| formula | space group | case | method | remark | result | experimental value |
|---|---|---|---|---|---|---|
| SnGeSi | Imm2 | - | hybrid DFT (HSE06) | doubtful: it relaxed to a cell whose proportions differ from the given one's by over 8% | E_form 0.47 eV atom⁻¹ | - |
| Mn3Ge | I4/mmm | (100) in-plane biaxial strain of -1% | EV93 | not the ground state | net spin moment 1.23 μB/atom | unstrained Mn3Ge (D0_22, I4/mmm): saturation moment per atom = 0.23 μB (298 K, composition Mn3.4Ge) |
| In2GaAl2Sb5 | Imm2 | - | GW (G₀W₀@PBEsol) | - | calculated Eg^dir 0.898 eV | - |
| chalcopyrite silver gallium telluride | - | +3% equibiaxial strain in (110), other strain components zero | DD-r2SCANH | - | calculated Eg^dir 1.066 eV | unstrained AgGaTe2 (chalcopyrite, I-42d): band gap = 1.32 eV (300 K) |
| Hf2TaIn | P4/mmm | - | PET-OMat-S (machine-learned potential) | - | GH 46.11 GPa; polycrystalline Young's modulus (Hill) 122.2 GPa; single-crystal elastic constant C11 146.4 GPa; single-crystal elastic constant C12 129.3 GPa; single-crystal elastic constant C13 90.66 GPa; single-crystal elastic constant C33 141.1 GPa | - |
| BaNi3Ga2 | P6/mmm | - | MACE-MPA-0 (machine-learned potential) | - | bulk modulus 73 GPa | - |
| WC-type MoN | P-6m2 | +2.25% shear strain between [1-100] and [11-20] | DFT-LDA | - | near-Fermi-level density of states (DOS, window half-width ≈ 0.2 eV) 0.523 states/eV per atom; average Fermi velocity 6.484 10⁵ m/s; strain energy 3.725 meV atom⁻¹; shearing stress (τ) 5.458 GPa | - |
| K2NiF4-type barium orthostannate | - | ε_[001] = -1%, uniaxial | hybrid DFT (HSE06) | - | calculated energy band gap 4.47 eV | - |
| Nb5In | P-62m | - | hybrid DFT (HSE06) | - | near-Fermi-level density of states (DOS, window half-width ≈ 0.2 eV) 1.011 states/eV per atom | - |
| K2CdThTeS3 | Pm | - | DFT (r2SCAN) | - | conduction-band effective mass 0.64 m_e | - |
| Hf2TiN | P63/mmc | - | hybrid DFT (HSE06) | - | calculated energy band gap 0.00 eV | - |
| LiGaGe | F-43m | - | HSE12s | - | calculated energy band gap 0.38 eV | - |
| HfTiCN | R3m | at 7.5 GPa | DFT (r2SCAN) | - | lowest ω_opt(Γ) (< 0 if imaginary) 186.8 cm-1 | - |
| Ge3Te4 | R-3m | using the Sn3Te4 cell parameters | hybrid DFT (HSE06) | - | near-Fermi-level density of states (DOS, window half-width ≈ 0.2 eV) 0.389 states/eV per atom | - |
| CsCl-type potassium hydride | Pm-3m | (001) in-plane biaxial strain of +2.4% | r2SCAN+D4 | - | strain energy 3.585 meV atom⁻¹; mean in-plane stress (negative in compression) 1.210 GPa | - |
| Au2CdSiTe4 | I-42m | - | optB88-vdW | doubtful: it includes the strain energy of another functional's geometry | E_form -0.06 eV atom⁻¹ | - |
| antimony(III) phosphate (SbPO4) | Cmcm | - | DFT (r2SCAN) | doubtful | directionally averaged hole effective mass (harmonic mean) 0.682 m_e | - |
| CdGeSeTe | P3m1 | - | HISS | - | calculated energy band gap 0.00 eV | - |
| HgZnTe2 | I-42d | external pressure of 4.5 GPa | DFT (r2SCAN) | without LO-TO splitting | highest-frequency Γ mode without LO–TO splitting 210 cm-1 | - |
| TiMoC2 | R3m | - | mBEEF | - | cell volume per atom 10.2 A^3/atom | - |
| CsTiO6Br | P312 | - | MACE-MPA-0 (machine-learned potential) | - | cell volume per atom 17.5 A^3/atom | - |
| Na2YSbTe4 | P2/m | - | DFT-LDA | - | directionally averaged hole effective mass (harmonic mean) 0.306 m_e | - |
| Bi4Se3O4 | Amm2 | (010) in-plane biaxial strain of -1.2% | DFT (r2SCAN) | without LO-TO splitting | highest-frequency Γ mode without LO–TO splitting 421 cm-1 | - |
| Zn2CdHgS3Se | Pm | -1.2% biaxial strain in the (001) plane | PET-OMAD-S (machine-learned potential) | - | strain energy 1.968 meV atom⁻¹; mean in-plane stress (negative in compression) -1.163 GPa | - |
| CaAl2As2 | R-3m | - | optB88-vdW | - | conduction-band effective mass 0.34 m_e | - |
| CaAuAl4Ge2 | R-3m | - | DFT (r2SCAN) | - | length of lattice vector a 4.188 angstrom; c lattice constant 32.04 angstrom; volumetric mass density 5.019 g cm⁻³; avg. NN distance rNN 2.629 angstrom | - |
| CaZrF6 | C2/m | on the lattice of CaTiF6 | DFT (r2SCAN) | without LO-TO splitting | highest-frequency Γ mode without LO–TO splitting 635 cm-1 | unstrained CaZrF6 (Fm-3m): highest zone-centre phonon = 637 cm⁻¹ (powder, 295 K, micro-Raman) |
| Hg2ZnSe2Te | I-4m2 | - | hybrid DFT (HSE06) | - | E_form -0.45 eV atom⁻¹ | - |
| Ti3VAl2C2 | P3m1 | - | DFT (PBEsol) | - | cell volume per atom 13.1 A^3/atom | - |
| Ag2TiCrS4 | P2/m | - | DFT (PBEsol) | - | lowest ω_opt(Γ) (< 0 if imaginary) -63.80 cm-1 | - |
| BaNiO3 | P63mc | +3% uniaxial strain along [11-20], other dimensions held | DFT (PBEsol) | - | lowest ω_opt(Γ) (< 0 if imaginary) 51.94 cm-1 | - |
| ScInN2 | P-3m1 | - | DFT (PBEsol) | doubtful | orientationally averaged electronic relative permittivity εr,∞ 10.22; orientationally averaged refractive index in the long-wavelength limit 3.197 | - |